Calculated properties

Crystal; Symmetry; Case; Functional; Result; experiment
orthorhombic ordered Sn0.5Ge0.5; #44; +1% biaxial strain in the (001) plane; PET-OMAD-S (machine-learned potential); "energy relative to the unstrained cell 1.245 meV/atom; mean in-plane stress, positive in tension 0.691 GPa"; -
VS2; -; two-dimensional structure; BLYP; net magnetic moment 0.3 μB per atom; -
tetragonal PbBi2Nb2O9; -; -; MACE-MPA-0+D3(BJ) (machine-learned potential); volume 14 Å³ per atom; volume 13.78 Å³/atom (diffraction)
cubic ordered PbSe0.25S0.75; #221; +2.4% biaxial strain in the (001) plane; PET-OMat-S (machine-learned potential); volume 29 Å³ per atom; -
monoclinic NbZr5N6; #12; -; GGA-PBE; formation energy -1.6 eV per atom; -
A15 Zr3Au; -; +1% biaxial strain in the (110) plane; optB88-vdW; density of states within about 0.2 eV of the Fermi level 1.134 states/eV per atom; -
rhombohedral ScBN2; #146; -; PBE+D3(BJ); hole mass (harmonic mean over directions) 1.800 m_e; -
monoclinic Li3Cr2O5; #8; -; PBE+U; "lattice constant a 9.245 Å; lattice constant b 4.036 Å; lattice constant c 6.358 Å; β of the conventional cell 132.0 °"; -
tetragonal ordered PbZr0.5Ti0.5O3; #87; -1% biaxial strain in the (110) plane; GGA-PBEsol; strain normal to the (110) plane 0.775 %; -
Zr7C3N4; C2/m; -0.8% biaxial strain in the (001) plane; GGA-PBEsol; computed band gap 0.0 eV; -
ZrSnSe4; -; two-dimensional structure; HSE; ionization potential 6.3 eV; -
ScGa2Y3N6; C2/m; on the lattice of ScGa2In3N6; r²SCAN; computed band gap 1.2 eV; -
orthorhombic PbMnCO4; #62; -; r²SCAN; largest spin moment on one atom 4.540 μB; -
cubic perovskite YAlO3; Pm-3m; -; r²SCAN; volume 10 Å³ per atom; YAlO3 (P63/mmc): volume 12.34 Å³/atom (diffraction)
monoclinic ordered InP0.375As0.625; #6; Pm order with 33% unlike pairs; mBJ; computed band gap 0.8 eV; -
MgZn4S4Se; R3m; -; r2SCAN+D4; computed smallest direct gap 2.264 eV; -